First-principles data

With Stillinger-Weber (force field), we obtain for monoclinic HgZn3Cd4Se8 (Cm, monoclinic) a bulk modulus of 58 GPa. With PET-MAD-S 1.6+D3(BJ) (machine-learned potential), we obtain for W2Se3Te (P21/m) a bulk modulus of 42 GPa. Calculations on monoclinic Nb4Ta2N3 (C2/m, monoclinic) with PET-OMAD-S (machine-learned potential) yield a bulk modulus of 243 GPa. Measurements on BiSbSe2Te (alloy, R-3m) find a bulk modulus of 46.5 GPa (high-pressure X-ray diffraction). With SevenNet-0+D3(BJ) (machine-learned potential), we obtain for monoclinic BiSbSe2Te (P2/m, monoclinic) a bulk modulus of 44 GPa. Calculations on monoclinic Sn3S4Se2 (Cm, monoclinic) with PET-OMat-S+D3(BJ) (machine-learned potential) yield a bulk modulus of 37 GPa. Calculations on orthorhombic Sn2Nb3Ta3 (Pmm2, orthorhombic) with PET-OMat-S (machine-learned potential) yield a bulk modulus of 159 GPa. With SevenNet-0 (machine-learned potential), we obtain for monoclinic AlGa3Mg2O8 (Cm, monoclinic) a bulk modulus of 164 GPa. As measured, Pd (Fm-3m) has a bulk modulus of 180.8 GPa (fcc). Calculations on Pd (Fm-3m) with MACE-MPA-0 (machine-learned potential) yield a bulk modulus of 141 GPa. With PBEsol, we obtain for orthorhombic Al4NiIr2Ru (Pmmm, orthorhombic) a bulk modulus of 221 GPa. With Stillinger-Weber (force field), we obtain for rhombohedral HgCd3SeTe3 (R3m, rhombohedral) a bulk modulus of 45 GPa. With PBEsol, we obtain for rhombohedral SnCdMgGeO6 (R3, rhombohedral) a bulk modulus of 178 GPa. Calculations on cubic SnSi3Ge4 (P-43m, cubic) with LDA yield a bulk modulus of 77 GPa. With MACE-MPA-0 (machine-learned potential), we obtain for hexagonal Nb2Zr3HfN6 (P-6m2, hexagonal) a bulk modulus of 295 GPa. With PBEsol, we obtain for In2GaAlAsP3 (Cm) a bulk modulus of 72 GPa. With PBE, we obtain for monoclinic Ga3AlO6 (Cm, monoclinic) a bulk modulus of 164 GPa. With GFN1-xTB (tight binding), we obtain for tetragonal HfGeSi4N8 (I-4, tetragonal) a bulk modulus of 172 GPa. Calculations on trigonal W2MoHf3C3N3 (P31m, trigonal) with MACE-MPA-0 (machine-learned potential) yield a bulk modulus of 222 GPa. Calculations on monoclinic Bi4CoMn (P2/m, monoclinic) with SevenNet-l3i5 (machine-learned potential) (remark: doubtful: it relaxed to a cell whose proportions differ from the given one's by over 8%) yield a bulk modulus of 67 GPa. Calculations on Mg6As2BiSb (Fmm2) with SevenNet-0 (machine-learned potential) yield a bulk modulus of 39 GPa. With PBE+D4, we obtain for AlGaTeSe (P3m1) a bulk modulus of 33 GPa. With SevenNet-l3i5 (machine-learned potential), we obtain for Co2Ag2Al3 (Cm) a bulk modulus of 104 GPa. Measurements on LiTaO3 (R3c) find a bulk modulus of 126.36 GPa (trigonal, 298 K, Hill average of measured adiabatic single-crystal elastic constants). With PBE, we obtain for ferroelectric LiTaO3 (R3c) a bulk modulus of 120 GPa. Calculations on cubic InAl3P4 (P-43m, cubic) with WC yield a bulk modulus of 80 GPa. Calculations on orthorhombic MoWSi4 (Cmmm, orthorhombic) with PBE yield a bulk modulus of 212 GPa. Calculations on orthorhombic NiPd2Co (Cmmm, orthorhombic) with PET-OMat-S (machine-learned potential) yield a bulk modulus of 155 GPa. Calculations on monoclinic Ge3SiO8 (P2/m, monoclinic) with PBE yield a bulk modulus of 218 GPa. With SevenNet-l3i5 (machine-learned potential), we obtain for cubic GaIn3N4 (P-43m, cubic) a bulk modulus of 138 GPa. Calculations on In4GaSb5 (R3m) with PBE yield a bulk modulus of 38 GPa. With MACE-MPA-0 (machine-learned potential), we obtain for orthorhombic W3GeSi5 (Fmm2, orthorhombic) a bulk modulus of 288 GPa. With Stillinger-Weber (force field), we obtain for Hg3ZnCdSeTe4 (Cm) a bulk modulus of 46 GPa. With SevenNet-0 (machine-learned potential), we obtain for orthorhombic Sn3Ag2CdSc3 (Amm2, orthorhombic) a bulk modulus of 74 GPa. With PET-MAD-S 1.6 (machine-learned potential), we obtain for trigonal Nb2TaZrN4 (P3m1, trigonal) a bulk modulus of 244 GPa.